Computed values

- α-quartz silicon(IV) oxide, biaxially strained by -0.8% in the (0001) plane: non-SCC DFTB (tight binding) elastic strain energy 0.407 meV/atom, average in-plane normal stress (+ tensile, − compressive) -0.652 GPa
- CSi2 (Cm): DFT-PBE atomic volume 12.9 A^3/atom
- Cs4BiNbCl12 (P-3m1): MACE-MPA-0 (machine-learned potential) (remark: without LO-TO splitting) highest Γ-point phonon frequency 338 cm⁻¹
- Ni4SiGe3 (Pm), +1% uniaxial strain along [001]: PET-OMat-S (machine-learned potential) atomic volume 13.3 A^3/atom
- Cs2NaCoF6 (R-3m), biaxially strained by +0.5% in the (0001) plane: r2SCAN+rVV10 atomic volume 16.6 A^3/atom
- WMoS3Se (P3m1): PBE+D3(BJ) atomic volume 17.9 A^3/atom
- Sn2S3Se, freestanding sheet: DFT (LDA) (remark: doubtful) EA 5.45 eV
- TiNb4VN6 (Pmm2), at 4 GPa: DFT-r2SCAN atomic volume 10.1 A^3/atom
- La2YAl3O9 (P4/mmm): r2SCAN+rVV10 theoretical lowest direct band-gap energy E_dir 4.059 eV
- NbRu (Cmmm): PET-OMat-S (machine-learned potential) atomic volume 16.1 A^3/atom [lab value: NbRu (P4/mmm): volume = 15.21 Å³/atom (diffraction)]
- silver indium disulfide (R-3m): PBE+D3(BJ) atomic volume 19.6 A^3/atom [lab value: volume = 19.76 Å³/atom (diffraction)]
- tungsten dinitride (P-6m2): DFT-PBEsol cell parameter a 2.896 angstrom, c lattice constant 3.889 angstrom, density ρ 12.45 g/cm3, mean distance to the closest neighbouring atom 1.634 angstrom, minimum distance from N to its nearest neighbors 1.410 angstrom, maximum first-shell bond length around nitrogen 1.410 angstrom [lab value: WN2 (phase not stated): density = 7.7 g/cm³ (298 K)]
- Sn2SSe (R-3m): DFT-PBEsol atomic volume 25.0 A^3/atom
- TiS2 (P-3m1), -1.5% biaxial strain in the (0001) plane: PW91 N(E) within ~0.2 eV of E_F 0.203 states/eV per atom, average band velocity magnitude at E_F 3.715 10⁵ m/s
- Sn2GeC (I2_12_12_1), biaxially strained by +1.2% in the (001) plane: DFT-PBEsol cell parameter a 5.623 angstrom, b-axis length 5.778 angstrom, c lattice constant 10.41 angstrom, density ρ 6.327 g/cm3, mean distance to the closest neighbouring atom 2.255 angstrom, minimum distance from Sn to its nearest neighbors 2.234 angstrom
- Ba2LaCu3O7 (Pmmm), +1.6% biaxial strain in the (001) plane: DFT-PBE (remark: doubtful) N(E) within ~0.4 eV of E_F 0.357 states/eV per atom